DFT results

TiRuPtCu (Pmmm) by r2SCAN+rVV10 → density of electronic states g(E) within roughly 0.2 eV on either side of the Fermi level 0.883 states/eV per atom, mean Fermi velocity ⟨vF⟩ 2.719 10⁵ m/s
monoclinic GeNbSi2C3Sn (Cm) by LDA → density of electronic states g(E) within roughly 0.2 eV on either side of the Fermi level 0.420 states/eV per atom
In2Te (Cmcm), -1% biaxial strain in the (100) plane by r2SCAN → density of electronic states g(E) within roughly 0.2 eV on either side of the Fermi level 0.353 states/eV per atom, energy relative to the unstrained structure 1.127 meV/atom, avg. in-plane stress (+ = tension) -0.578 GPa
L12 Ti3Al (Pm-3m) by PBEsol → density of electronic states g(E) within roughly 0.2 eV on either side of the Fermi level 0.946 states/eV per atom, mean Fermi velocity ⟨vF⟩ 2.331 10⁵ m/s, isotropic shear modulus μ (Hill approximation) 71.41 GPa, Young's modulus E in the Hill approximation 178.8 GPa, energy difference ΔE with respect to the P63/mmc phase 13.75 meV/atom, VRH Poisson's ratio 0.252; vs observed: Ti3Al (P63/mmc): shear modulus = 59 GPa, Young's modulus = 151 GPa, Poisson's ratio = 0.31 (polycrystal, 298 K)
cubic Au3Ge (Pm-3m) by WC → density of electronic states g(E) within roughly 0.2 eV on either side of the Fermi level 0.288 states/eV per atom
orthorhombic Pd5Hg (Cmmm) by PBEsol → density of electronic states g(E) within roughly 0.2 eV on either side of the Fermi level 1.220 states/eV per atom, isotropic shear modulus μ (Hill approximation) 50.94 GPa, Young's modulus E in the Hill approximation 139.9 GPa, VRH Poisson's ratio 0.373, vL (polycrystal) 4.362 km/s, polycrystalline shear wave velocity 1.960 km/s
SrPt3Si2 (P6/mmm), on the lattice of SrPt3Ga2 by rSCAN → density of electronic states g(E) within roughly 0.2 eV on either side of the Fermi level 0.569 states/eV per atom
hexagonal MgPtP (P-6m2), with the lattice vectors of MgNiP by optB88-vdW → density of electronic states g(E) within roughly 0.2 eV on either side of the Fermi level 0.291 states/eV per atom, mean Fermi velocity ⟨vF⟩ 9.532 10⁵ m/s